| crystal | space group | experiment | theory | volume [Å³/atom] |
|---|---|---|---|---|
| RbCuZrSe3 | Cmcm | - | r²SCAN+D3 | 24.8 |
| α-tin(II) oxide | No. 129 | volume = 17.46 Å³/atom (diffraction) | HSEsol | 17.0 |
| orthorhombic disilver sulfate | No. 70 | volume = 13.40 Å³/atom (diffraction) | DFT (PBE) | 14.8 |
| Yb2CdS4 | Fd-3m | volume = 24.24 Å³/atom (diffraction) | vdW-DF-cx | 24.1 |
| hcp elemental terbium | No. 194 | volume = 31.97 Å³/atom (diffraction) | rVV10 | 32.3 |
| thorium oxide sulfide (ThOS) | No. 129 | volume = 17.66 Å³/atom (diffraction) | DFT (r2SCAN) | 17.9 |
| CdI2-type vanadous chloride | - | - | hybrid DFT (HSE06) | 25.4 |
| caustic potash (KOH) | No. 14 | volume = 14.04 Å³/atom (diffraction) | HSEsol | 13.1 |
| tetragonal platinous sulfide | - | volume = 18.36 Å³/atom (diffraction) | revPBE+D3 | 18.1 |
| YB4 | P4/mbm | volume = 10.16 Å³/atom (diffraction) | DFT (r2SCAN) | 10.1 |
| GdCd4O10B3 | No. 8 | volume = 12.04 Å³/atom (293 K, diffraction) | rev-vdW-DF2 | 12.1 |
| CrB-type niobium monoboride | - | volume = 11.39 Å³/atom (diffraction) | rev-vdW-DF2 | 11.4 |